According to r²SCAN+D4, Rb2KCs3O6 (space group Imm2) has a harmonic average of the effective mass of holes over crystal directions of 2.208 m₀. According to MACE-MPA-0+D3(BJ) (machine-learned potential), Be4Hg2S3Se3 (space group P3m1) (remark: without LO-TO splitting) has a maximum zone-center phonon frequency (no LO-TO splitting) of 608 cm⁻¹. At the DFT-LDA level, SnCdSb2 (space group Pmm2) (remark: doubtful: it includes the strain energy of another functional's geometry) shows an E − E(I-42d ordering) of 13.19 meV/atom. At the SevenNet-l3i5 (machine-learned potential) level, BiPt8Sc2 (space group P4/mmm) shows a G_H of 38.32 GPa, an isotropic Young's modulus in the Voigt–Reuss–Hill (VRH) scheme of 105.2 GPa, a C11 of 207.3 GPa, a C12 of 127.3 GPa, a C13 of 102.9 GPa and a C33 of 175.0 GPa. According to DFT (PBEsol), SiO2 (silica) (space group P2_1) has a cell volume per atom of 15 A^3/atom. In the lab, SiO2 (P3221) shows a volume of 12.56 Å³/atom (diffraction). According to DFT (PBEsol), Pt4Cs2SeS5 (space group Cm) (remark: doubtful: two programs disagree under PBEsol) has a harmonic average of the effective mass of holes over crystal directions of 1.273 m₀. At the r2SCAN meta-GGA level, ScCsS2 (space group P6_3/mmc) (at 1.5 GPa) shows a conduction-band effective mass of 0.56 m₀. According to DFT-LDA, MnCoNi2 (space group Pmmm) (+1.5% biaxial strain in the (001) plane) has a D(E) averaged from about 0.4 eV below to about 0.4 eV above E_F of 1.341 states/eV per atom and a maximum local spin moment of 2.656 μB. According to MS2, rhombohedral perovskite AlBiO3 (-2.4% uniaxial strain along [11-20]) has a calculated electronic band gap of 3.0 eV. According to r2SCAN meta-GGA, YSi2 (yttrium disilicide) (space group P6/mmm) (+1.12% shear strain between [1-100] and [11-20]) has a mean nearest-neighbour (NN) spacing of 2.593 Å, a shortest Y–X distance (X in the first shell) of 3.071 Å and a longest Y–X distance (X = first-shell neighbor) of 3.097 Å. At the rev-vdW-DF2 level, Mo2Ta2S7Te (space group P3m1) (+1% uniaxial strain along [1-100]) shows a cell volume per atom of 20 A^3/atom. According to DFT (PBEsol), Zn6S4SeTe (space group P3m1) has an enthalpy of formation of -0.7 eV/atom.